When a (001)-oriented surface of titanium oxide Ti₄O₅ (#87) (6.2 Å thick film) is calculated with r2SCAN, the mean NN distance is 1.998 Å, the film thickness (nucleus to nucleus) is 4.676 Å and the shortest nearest-neighbor distance is 1.942 Å. When neutral antisite aluminum on the iron sublattice (Al_Fe) in intermetallic FeCoNiAl (#216) (32-atom host supercell) is calculated with r2SCAN, the density of states N(E) averaged over approximately EF ± 0.4 eV is 0.539 states/eV per atom, the degree of spin polarisation around EF is -50.85 %, the net magnetic moment of the simulation cell (spin only) is 39.15 μ_B and the maximum atom-resolved spin moment is 3.179 μ_B. When RbVOI4 (C2/m) is calculated with PBEsol+DMFT, the maximum PM-phase persistent d-shell moment is 1.363 μ_B, the maximum instantaneous local moment of a d shell is 2.006 μ_B and the quasiparticle mass renormalization is 1.375. When Cr substituting for Co in CoPtF6 (P-31c) (25% Cr) is calculated with r²SCAN+SOC, the net magnetic moment of the simulation cell (spin only) is 10.98 μ_B, the maximum atom-resolved spin moment is 2.745 μ_B and the highest atom-resolved orbital moment mL in absolute value is 0.077 μ_B. When intermetallic MgPtGa₃ (#107) is calculated with vdW-DF-cx, the density of states N(E) averaged over approximately EF ± 0.2 eV is 0.341 states/eV per atom. We ran PET-OMat-S (machine-learned potential) on the hafnium titanium molybdenum nitride Hf₃Ti₃Mo₂N₈ (#10) and found that its atomic volume is 10.6 A^3/atom. We ran r2SCAN on a (110)-oriented surface of intermetallic Mg₃Sc₄Rh (#123) (11.5 Å thick film) (remark: doubtful) and found that its maximum atom-resolved spin moment is 0.439 μ_B. When Cd₂SeTe (#129) is calculated with MS1, the density of states N(E) averaged over approximately EF ± 0.4 eV is 0.307 states/eV per atom. We ran r²SCAN+rVV10 on a substitutional zinc impurity at the manganese site (Zn_Mn) in cesium manganese fluoride Cs₂MnF₅ (#123) (on 1 of 4 sublattice sites) (remark: not the ground state) and found that its ΔE_sub is 1.89 eV. When a (100)-oriented surface of Rb₄OBr₂ (#139) (5.4 Å thick film) is calculated with PBEsol, the electron affinity χ is 1.40 eV. When the neutral actinium self-interstitial (Acᵢ) in sodium actinium telluride NaAcTe₂ (#166) (28-atom host supercell) is calculated with HSEsol, the maximum atom-resolved spin moment is 0.246 μ_B. We ran HSE06 on a (110)-oriented surface of zirconium tantalum carbide Zr₄Ta₂C₅ (#12) (9.3 Å thick film) and found that its density of states N(E) averaged over approximately EF ± 0.2 eV is 0.375 states/eV per atom. When a sheet of LiH2N (C2/c) (2 layers) is calculated with HSE06+D3, the cleavage energy is 0.26 J m-2. When the (100) surface of Co2Ni8Zn (C2/m) (12.2 Å film) is calculated with PET-OMat-S (machine-learned potential), the surface formation energy is 2.68 J m-2. We ran r²SCAN+SOC on a (112̄0)-oriented surface of intermetallic Pt₂CuZn (#166) (6.9 Å thick film) (remark: doubtful: it includes the strain energy of another functional's geometry) and found that its surface formation energy is 1.80 J m-2. When a (100) slab of intermetallic MgHfBi (approximately 11 Å in thickness, {110}-oriented with respect to the parent tetragonal axes) is calculated with PBEsol, the theoretical band gap Eg is 0.00 eV. When neutral interstitial hydrogen (Hᵢ) in indium telluride In₃Te (#166) (supercell size: 28 atoms, reference: pure elements) is calculated with r²SCAN+rVV10+SOC, the defect formation enthalpy ΔHf is 1.01 eV. We ran LDA on a (101̄0)-oriented surface of intermetallic Hf₆GaBi₂ (#189) (19.7 Å thick film) and found that its work function Φ is 4.05 eV. We ran HSE06+D3(BJ) on Te₂P₂S (#12) and found that its theoretical band gap Eg is 0.60 eV. We ran r2SCAN on a (112̄0)-oriented surface of intermetallic Pd₂CuAl₃ (#164) (8.5 Å thick film) and found that its surface formation energy is 1.31 J m-2. We ran PBEsol on a neutral sulfur vacancy defect (v_S) (next to 1 Cd, 1 Mg and 2 Zn) in magnesium cadmium zinc sulfide Mg₂CdZn₃S₆ (#8) (supercell size: 48 atoms, reference: pure elements) (remark: doubtful: it relaxed to a cell whose proportions differ from the given one's by over 8%) and found that its defect formation enthalpy ΔHf is 3.23 eV. When the neutral sulfur self-interstitial (Sᵢ) in CoLi₂GeS₄ (#7) (supercell size: 32 atoms, reference: pure elements) is calculated with SOGGA (remark: doubtful: it includes the strain energy of another functional's geometry), the defect formation enthalpy ΔHf is 0.78 eV. When LaMnSbO6 (P312) is calculated with r²SCAN+rVV10 (remark: doubtful: it includes the strain energy of another functional's geometry), the formation energy from the elements is -2.54 eV atom⁻¹. When S substituting for As in CuZnAs (Cmc21) (1 in 8) is calculated with r2SCAN, the ΔE_sub is 0.22 eV. We ran OFR2 on a substitutional cadmium impurity at the germanium site (Cd_Ge) in β-MoGe₂ (#139) (on 1 of 18 sublattice sites) (remark: doubtful: it includes the strain energy of another functional's geometry) and found that its ΔE_sub is 1.44 eV. When a substitutional lead impurity at the germanium site (Pb_Ge) in La₄GeAs₂ (#122) (on 1 of 4 sublattice sites) is calculated with LDA (remark: doubtful: it includes the strain energy of another functional's geometry), the ΔE_sub is 0.53 eV. When the zinc gold gallium antimonide Zn₂Au₁₀Ga₉Sb₉ (#157) (dopants close together) is calculated with HSE06, the density of states N(E) averaged over approximately EF ± 0.4 eV is 0.310 states/eV per atom. We ran PBEsol+SOC on the cobalt silicide Co₃Si (#140) and found that its magnetic moment per atom is 0.43 Bohr magnetons per atom. We ran r2SCAN on a substitutional chromium impurity at the germanium site (Cr_Ge) in chalcopyrite ZnGeAs₂ (on 1 of 8 sublattice sites) and found that its lattice parameter a is 5.672 Å, its c-axis lattice parameter is 11.17 Å, its average distance from the dopant site to its 4 nearest neighbors is 2.404 Å and its atomic volume change ΔΩ/Ω0 is -0.306 %. We ran LDA on intermetallic NiPd₃Pt₄Sn₄ (#8) (remark: doubtful: it includes the strain energy of another functional's geometry) and found that its energy relative to the composition-weighted average of PdPtSn and NiPtSn in their P21/m forms is 23.61 meV per atom. As measured, NbSn2 (Fddd) has a = 5.626, b = 9.874, c = 19.116 Å (diffraction, on the paper's own axes) and a density of 8.08 g/cm³. We ran r2SCAN on NbSn2 (Fddd) and found that its lattice parameter a is 5.689 Å, its lattice parameter b is 9.891 Å, its c-axis lattice parameter is 19.21 Å, its mass density is 8.119 g/cm^3, its mean NN distance is 2.893 Å and its average distance from Sn to its 15 nearest neighbors is 3.380 Å. When intermetallic NbCo₂Al₃ (#123) is calculated with r2SCAN, the lattice parameter a is 2.839 Å and the c-axis lattice parameter is 9.685 Å.